1. OsSbTe (P21/c): HSE06 theoretical band gap 1.68 eV
2. Lu8FeGe3O20 (P1): HSEsol theoretical band gap 2.48 eV
3. CuInSeS (I212121): r²SCAN theoretical band gap 0.20 eV [lab value: CuInSeS (I-42d): band gap 1.25 eV (powder, diffuse reflectance)]
4. HgBeSe2 (I-42d): HSE06 theoretical band gap 1.90 eV